crystal	space group	experiment	functional	theoretical largest eigenvalue gap in the neighborhood of the Fermi level [eV]	theoretical energy gap between occupied and unoccupied states [eV]
AuP5Sr8	I-4	-	HSE06	1.653	1.653
Cu2MgS4Si	Pmn21	band gap = 3.2 eV (powder, UV/Vis/NIR diffuse reflectance)	TM	1.826	1.826